Calculated properties

* Mg1 O2 Zn1 [No. 156]: TASK theoretical smallest valence-to-conduction band gap at the same k-point 3.093 eV [expt.: Mg1 O2 Zn1 (alloy, P63mc): band gap 4.5 eV (film)]
* Ba1 Ga2 Pt2 [No. 139]: DFT-PBEsol electronic density of states near the Fermi level (within about 0.2 eV) 0.550 states/eV per atom, polarization-averaged intraband plasma energy 5.397 eV, unscreened plasma energy in the basal plane 6.023 eV, ħω_p,c 3.850 eV, ρ × λ (directional average) 11.48 10⁻¹⁶ Ω m², basal-plane resistivity scaling figure of merit (ρ0λ) 9.264 10⁻¹⁶ Ω m²
* Cu1 Nb3 [No. 65]: rev-vdW-DF2 electronic density of states near the Fermi level (within about 0.2 eV) 0.833 states/eV per atom, mean carrier speed at the Fermi energy 4.177 10⁵ m/s
* Rh1 Ti1 Zr2 [No. 123]: DFT-HSE06 electronic density of states near the Fermi level (within about 0.2 eV) 0.930 states/eV per atom, mean carrier speed at the Fermi energy 3.194 10⁵ m/s
* Ni5 Pb1 [No. 65]: DFT-r2SCAN (remark: doubtful: the result may have an error that comes from the set-up or the analysis) lowest zone-center optical phonon frequency (negative if imaginary) -386.4 1/cm
* LaCuSn [P63mc]: DFT-r2SCAN formation energy from the elements -0.67 eV/atom
* Mo1 Si8 V1 W2 [No. 65]: DFT-r2SCAN formation energy from the elements -0.38 eV/atom
* MgYPdAu [F-43m]: DFT-PBEsol formation energy from the elements -0.77 eV/atom
* Ga1 N1 Sc3 [No. 221]: PET-OMAD-S (machine-learned potential) GH 83.58 GPa, VRH Young's modulus 201.6 GPa, elastic tensor component C11 238.6 GPa, elastic tensor component C12 52.08 GPa, elastic tensor component C44 77.68 GPa, Poisson's ratio (Voigt–Reuss–Hill average) 0.206
* WMo2CoRu [Fmm2]: DFT-PBEsol electronic density of states near the Fermi level (within about 0.4 eV) 1.049 states/eV per atom, maximum phonon frequency at Γ (simulation cell) 247.4 1/cm
* La1 Sn2 Y1 [No. 123]: HISS (remark: doubtful) mean carrier speed at the Fermi energy 4.077 10⁵ m/s
* Ba3 Ca3 S5 Se1 [No. 8]: DFT-PBEsol mean clamped-ion dielectric constant 5.322, long-wavelength refractive index n∞ averaged over polarisation directions 2.307
* fergusonite YNbO4 [No. 15]: DFT-HSE06 theoretical smallest valence-to-conduction band gap at the same k-point 5.382 eV [expt.: band gap 4.56 eV (monoclinic fergusonite, powder, 300 K, diffuse reflectance)]
* Lu3AlC [Pm-3m], on the lattice of Sc3AlC: DFT-r2SCAN average nearest-neighbor distance ⟨dNN⟩ 2.438 Å, mean distance d_avg of the 2 nearest atoms from the Lu site 2.251 Å
* double perovskite Sr2AlTaO6 [Fm-3m]: DFT-HSE06 lattice constant a 7.785 Å, volumetric mass density 6.747 g/cm³, average nearest-neighbor distance ⟨dNN⟩ 2.089 Å, minimum first-shell coordination distance d_min of Sr 2.752 Å, longest center-to-vertex distance in the Sr coordination polyhedron 2.752 Å [expt.: a = 7.795 Å (polycrystal)]
* CdY2Ag [P4/mmm], on the lattice of MgY2Ag: DFT (LDA) theoretical energy gap 0.00 eV
* As3 Ga2 In2 P1 [No. 156], at p = 6 GPa: PBEsol+D3(BJ) cell volume per atom 22.4 A^3/atom
* Mn1 Ti2 V3 [No. 166]: DFT-HSE06 formation energy from the elements 0.15 eV/atom
* LaIrCuZn [R3m]: MACE-MPA-0 (machine-learned potential) formation energy from the elements -0.41 eV/atom
* Al2 Ca1 Cu4 [No. 139]: PET-OMAD-S (machine-learned potential) elastic tensor component C44 38.15 GPa, Poisson's ratio (Voigt–Reuss–Hill average) 0.295, longitudinal sound velocity vl (polycrystalline) 5.248 km s⁻¹, transverse acoustic velocity vT in polycrystalline form 2.829 km s⁻¹, θD from the mean sound velocity 383.9 K
* S5 Se1 Sn3 [No. 156]: PET-MAD-S 1.6+D3(BJ) (machine-learned potential) cell volume per atom 23.4 A^3/atom
* Nb1 P2 Sc1 [No. 166]: DFT-r2SCAN (remark: without LO-TO splitting) highest Γ-point phonon frequency 376 1/cm
* In1 N1 Y3 [No. 221], +2.25% (001) biaxial strain: DFT-PBEsol lowest zone-center optical phonon frequency (negative if imaginary) 104.2 1/cm, e-ph resistivity at 300 K (I ∥ ab) 25.44 micro-ohm cm, phonon contribution to the c-axis resistivity at 300 K 26.00 micro-ohm cm, electron-phonon coupling constant λ 0.208, electron mean free path at 300 K 9.716 nm
* Ca2 F2 Se1 [No. 139]: ωB97X theoretical smallest valence-to-conduction band gap at the same k-point 8.826 eV
* Hf1 In5 [No. 65]: vdW-DF3-opt2 cell volume per atom 23.8 A^3/atom
* Al1 Ga1 K2 Se4 [No. 82]: DFT-PBEsol cell volume per atom 28.2 A^3/atom
* Al1 As1 Ga3 N3 [No. 160]: DFT-HSE06 theoretical smallest valence-to-conduction band gap at the same k-point 0.369 eV
* Ag1 Al1 Sc2 [No. 123]: DFT-HSE06 lowest zone-center optical phonon frequency (negative if imaginary) 115.3 1/cm
* CsCl-type RhIn [Pm-3m], -2% biaxial strain in the (001) plane: HSE03 (remark: doubtful) total energy per atom referenced to zero strain -3.964 meV per atom
* alpha-BaZrP2O8: DFT-PBEsol lowest zone-center optical phonon frequency (negative if imaginary) 23.04 1/cm, mean clamped-ion dielectric constant 3.110, long-wavelength refractive index n∞ averaged over polarisation directions 1.764
* Zr2MoAu [P4/mmm], +0.75% shear strain between [100] and [001]: DFT-r2SCAN average nearest-neighbor distance ⟨dNN⟩ 2.887 Å, minimum first-shell coordination distance d_min of Zr 2.858 Å, longest center-to-vertex distance in the Zr coordination polyhedron 3.481 Å
* Br1 Ca1 Cs1 I3 Rb1 [No. 44]: MS-B86bl effective mass of electrons 0.38 m0